At the r2SCAN level, CrWN2 (space group Pmm2) (+1% uniaxial strain along [010]) shows a mean atomic volume of 9 Å³ per atom.

According to PBEsol, AuCoSe2 (space group Amm2) (remark: doubtful) has a net magnetic moment μ of 0.4 μ_B/atom.

At the PBEsol level, Ga5As4Sb (space group R3m) shows a mean atomic volume of 24 Å³ per atom.

At the r2SCAN level, Hf2ZrC3 (space group P2/m) shows a cell length a of 5.708 Å, a lattice constant b of 3.295 Å, a c of 8.072 Å, a mass density of 10.59 g/cm^3, a mean nearest-neighbor separation of 2.325 Å and a ∠(a, c) of the conventional cell of 90.02 degrees.

At the WC level, wurtzite cuprous iodide (-0.8% uniaxial strain along [0001]) shows a mean atomic volume of 27 Å³ per atom. Measurements on unstrained CuI (P63mc) find a volume of 28.51 Å³/atom (diffraction).

According to PBE, Sc3AlO6 (space group Cm) (-1.6% uniaxial strain along [010]) has a mean atomic volume of 11 Å³ per atom.

At the PBEsol level, NaCrWS4 (space group P2/m) shows a theoretical energy band gap of 0.0 eV.

At the PBE level, La2RuAlO6 (space group P4/mmm) shows a DOS at EF of 0.291 states/eV per atom, a spin polarization P close to the Fermi level of -35.26 % and a largest local spin magnetic moment μ_spin of 0.431 μB.

At the PBE level, Zr2CO (space group R-3m) shows a DOS within ~0.4 eV of EF of 0.317 states/eV per atom.

According to PBEsol, Nb2VRe (space group P2/m) (-1% uniaxial strain along [010]) has a mean atomic volume of 15 Å³ per atom.

According to r2SCAN, a freestanding sheet of Al4TeSeS2 has a theoretical energy band gap of 1.9 eV.

At the PBE+D3(BJ) level, wurtzite gallium monoarsenide (space group P63mc) (+1.5% biaxial strain in the (0001) plane) shows a mean atomic volume of 24 Å³ per atom. When unstrained GaAs (F-43m) is measured, the volume is 22.59 Å³/atom (diffraction).

At the PBEsol level, orthorhombic tungsten hemicarbide shows a DOS within ~0.4 eV of EF of 0.478 states/eV per atom and a relative energy vs. the P-31m polymorph of -16.52 meV atom⁻¹.

At the PBEsol level, NiTi2 (space group Fm-3m) shows a DOS within ~0.2 eV of EF of 1.792 states/eV per atom, a Fermi velocity averaged over the Fermi surface of 2.181 10⁵ m/s, a direction-averaged Drude plasma frequency of 4.388 eV and a mean ρ0 × λ over crystal directions of 7.137 10⁻¹⁶ Ω m².

At the PBE level, Ru2IrNiSi8 (space group R3m) (at 20 GPa) shows a theoretical energy band gap of 0.0 eV.

At the PBE level, Mg3Be3Zn2S8 (space group C2/m) (at 8 GPa) shows a maximum first-shell Mg–neighbour separation r_max of 3.299 Å and a relative change in volume ΔV/V0 of -17.19 %.

At the PBEsol level, Ta3NiSi4 (space group Pm) shows a d_min(Ni–first shell) of 2.222 Å and a maximum first-shell Ni–neighbour separation r_max of 2.815 Å.

At the PBEsol level, FeTeS (space group Pmn21) (+6.75% shear strain between [001] and [100]) shows a theoretical lowest direct band-gap energy E_dir of 0.464 eV.

At the PET-MAD-S 1.6+D3(BJ) (machine-learned potential) level, Ga3PAsSb (space group Imm2) (remark: without LO-TO splitting) shows a highest optical phonon frequency at Γ of 340 cm⁻¹.

At the vdW-DF2 level, PtAg3 (space group Pm-3m) shows a C44 of 37.19 GPa, a Poisson's ratio (Hill) of 0.373, a vL (polycrystal) of 3.261 km s⁻¹, an isotropic aggregate VS of 1.467 km s⁻¹ and a Debye characteristic temperature from elastic data of 183.4 K.

At the SevenNet-0 (machine-learned potential) level, TaNbC2 (space group P4/mmm) (remark: without LO-TO splitting) shows a highest optical phonon frequency at Γ of 526 cm⁻¹.

At the LDA (VWN) level, Co3Pt2 (space group C2/m) (on the lattice of Co3Ni2) shows a DOS within ~0.2 eV of EF of 1.403 states/eV per atom, a spin polarization P close to the Fermi level of 9.27 % and a largest local spin magnetic moment μ_spin of 1.166 μB.

According to r2SCAN+rVV10, MoCr3O8 (space group Pm) (remark: doubtful: it includes the strain energy of another functional's geometry) has a formation energy from the elements of -2.2 eV atom⁻¹.

At the PBE+U level, Ba3MnO4F (space group C2/c) shows a net magnetic moment μ of 0.4 μ_B/atom.

At the PBE+D3(BJ) level, ZrVS4 (space group P-6m2) (+1% biaxial strain in the (0001) plane) shows a mean atomic volume of 19 Å³ per atom.

According to GFN1-xTB (tight binding), HfTi5N6 (space group C2/m) (+0.8% biaxial strain in the (010) plane) has a mean atomic volume of 9 Å³ per atom.

At the Stillinger-Weber (force field) level, Zn2SeTe (space group P3m1) (+1.5% shear strain between [11-20] and [1-100]) shows a minimum optical phonon frequency ω_min at the Γ point (imaginary modes negative) of 75.93 cm⁻¹.

At the SevenNet-0 (machine-learned potential) level, GeBi2Te4 (space group I-4m2) shows a mean atomic volume of 34 Å³ per atom. Measurements on GeBi2Te4 (R-3m) find a volume of 29.61 Å³/atom (diffraction).

At the PET-OMat-S (machine-learned potential) level, Ta5MoC3N3 (space group Imm2) shows a modulus of rigidity (Hill average) of 160.5 GPa, a VRH Young's modulus of 406.6 GPa, a Poisson's ratio (Hill) of 0.267, a vL (polycrystal) of 6.292 km s⁻¹, an isotropic aggregate VS of 3.549 km s⁻¹ and a Debye characteristic temperature from elastic data of 517.5 K.

According to WC, MgVPBr (space group Pmm2) (remark: doubtful: it includes the strain energy of another functional's geometry) has a formation energy from the elements of -0.3 eV atom⁻¹.

According to PBEsol, Ti12In2TlSn (space group P-6m2) has a mean atomic volume of 17 Å³ per atom.

According to r2SCAN, Pb2ZrTiO6 (lead zirconate titanate 50/50) (space group Imm2) (+0.75% shear strain between [001] and [010]) has a hole conductivity effective mass (directional harmonic mean) of 0.569 m₀, a total energy per atom referenced to zero strain of -0.306 meV atom⁻¹ and a tangential stress of -0.065 GPa.